Simulation summary

Task: estimate the HSE06@PBE result for NaLuS2 [R-3m] (+1.5% uniaxial strain along [1-100]).
Answer: computed bandgap energy 3.37 eV

Q: What does PBEsol give for WTi3C4 [R-3m] (+1.6% biaxial strain in the (10-10) plane, other dimensions held)?
A: The computed bandgap energy is 0.00 eV.

Measurements on unstrained CsMgCl3 (P63/mmc) find a band gap of 8.5 eV.
Q: What does PBE0@PBE give for hexagonal CsMgCl3 [#194] (ε_biax = +0.5% in the (0001) plane)?
A: The computed bandgap energy is 7.18 eV.

Task: estimate the PBEsol result for Mo5 Ta3 [#47] (ε_biax = -1.5% in the (010) plane).
Answer: computed bandgap energy 0.00 eV

Task: estimate the r²SCAN+rVV10 result for ordered Sn0.5Ge0.5S0.25Se0.75 [#6] (-3% biaxial strain parallel to (001), zero out-of-plane strain) (remark: doubtful: the gap is so narrow that the bands may be crossed or inverted).
Answer: computed bandgap energy 0.13 eV

Task: estimate the HSE06@PBE result for Hf1 O8 Sn3 [#12] (ε_biax = +0.8% in the (001) plane).
Answer: computed bandgap energy 3.63 eV

Q: What does r2SCAN give for O1 Ti1 [#194]?
A: The computed bandgap energy is 0.00 eV.

Task: estimate the HSE06@PBE result for Al1 B1 N2 [#156] (-4.5% biaxial strain parallel to (0001), zero out-of-plane strain).
Answer: computed bandgap energy 4.63 eV

Task: estimate the r²SCAN+rVV10 result for S2 V1 [#164] (ε_biax = +2.4% in the (0001) plane).
Answer: computed bandgap energy 0.00 eV

Experiment gives unstrained As1 Ga1 (F-43m) a band gap of 1.43 eV (bulk).
Task: estimate the HSE06 result for As1 Ga1 [#186] (with the lattice vectors of GaP).
Answer: computed bandgap energy 1.82 eV

Task: estimate the HSE06@PBE result for Ge2 Se1 Sn1 Te2 [#156].
Answer: computed bandgap energy 0.44 eV

Q: What does HSE06@PBE give for C2 O6 Sn1 [#5]?
A: The computed bandgap energy is 4.63 eV.

Q: What does PBE0 give for Hf2 K1 La1 O6 [#123]?
A: The computed bandgap energy is 5.77 eV.

Task: estimate the r2SCAN result for Au4SnSb [R3].
Answer: computed bandgap energy 0.00 eV

Q: What does PBEsol give for Hf2 S6 Zr1 [#12] (ε_biax = +1% in the (001) plane)?
A: The computed bandgap energy is 0.72 eV.

Task: estimate the PW91 result for ScGaN2 [P-3m1].
Answer: computed bandgap energy 0.56 eV